Simulation summary

Crystal	Space group	System	lab value	Theory	Calculated band gap [eV]
24R-ZnS	-	+1% [0001] uniaxial strain	unstrained ZnS (sphalerite, F-43m): band gap = 3.6 eV	DFT-LDA	1.9
FeB-type TiSi	Pnma	+1% uniaxial strain along [010], other dimensions held	unstrained TiSi (Pnma): band gap = 0 eV (metallic, no gap)	r²SCAN	0.0
Ba2CuMoSe6	I4/m	-	-	r2SCAN+rVV10	0.0
zinc blende ZrC	-	-	-	MS2	0.6
SnSiO4	Cmmm	+1.6% [100] uniaxial strain	-	GW (G0W0 from PBE)	4.0
α-Si3N4	P31c	-	optical gap = 5.6 eV (powder, diffuse reflectance edge)	GGA-PBE	4.7
CuSbBr4	P2/m	1 GPa	-	GLLB-SC	2.0
Zr4WC5	R-3m	-3% [0001] uniaxial strain	-	GGA-PBEsol	0.0
TiVAl2	Pmmm	lattice fixed to that of TiVSi2	-	GGA-PBE	0.0
HfZrSi2O8	I-4m2	3 GPa	-	r²SCAN	5.4
Na3As	Fm-3m	-0.5% [110] uniaxial strain	-	HSE06@PBE	0.9
wurtzite MgTe	P6_3mc	-	band gap = 3.49 eV (β, wurtzite, direct)	revPBE	2.5
In2SeS	-	sheet	-	GGA-PBE	1.8
cubic LaAlO3	Pm-3m	-	LaAlO3 (perovskite): band gap = 5.6 eV (d-state bandgap)	GW (G0W0 from PBE)	4.7
Cu3Au-type HfRh3	-	-	band gap = 0 eV (Cu3Au type, a metal, no gap)	GGA-PBE	0.0
HfZr2O6	P-3m1	-	-	vdW-DF-cx	3.3
YAl3O6	R3	-	-	r2SCAN+D3(BJ)	5.9
Ba2LaTaO6	C2/m	-	-	DFT-LDA	3.5
Mg2Zn3Se5	R3m	-	-	LAK	2.4
1T-SnSe2	P-3m1	-	band gap = 1.0 eV (CdI2 type (C6), indirect)	GW (G0W0 from PBE)	0.8
LiCa3MgB3N6	R-3m	+1.2% isotropic strain within the (0001) plane	-	HSE	3.2
SrCaRu2O6	Amm2	+0.8% [001] uniaxial strain	-	GGA-PBEsol	0.0
InB2N3	Amm2	-	-	HSE06@PBE	1.5
w-BAs	-	-1.2% isotropic strain within the (0001) plane	unstrained BAs (F-43m): band gap = 1.8 eV (approximate value)	GFN1-xTB (tight binding)	1.8
HfSiO4	Cmmm	lattice fixed to that of TiSiO4	unstrained HfSiO4 (amorphous): band gap = 6.0 eV	GGA-PBE	1.8
rutile SnO2	P4_2/mnm	+2% isotropic strain within the (001) plane	unstrained SnO2 (rutile, P42/mnm): band gap = 3.7 eV (0 K)	PBE+D3(BJ)	0.3
MgCu2SnTe4	I-4	-0.5% [001] uniaxial strain	-	PBE+U	0.2
ZrSi3O8	Fmm2	-3% [001] uniaxial strain	-	GGA-PBE	4.9
BiSbTe3	Cc	-	-	GLLB-SC	0.6
beta-CoAl	-	3 GPa	CoAl (Pm-3m) at ambient pressure: band gap = 0 eV (metallic, no gap)	MS2	0.0
Bi3GaSe3Te3	-	sheet, lattice fixed to that of Bi3SbSe3Te3	-	DFT-LDA	0.5
Pt2GeSi	Pmc2_1	+1% isotropic strain within the (001) plane	-	PW91	0.0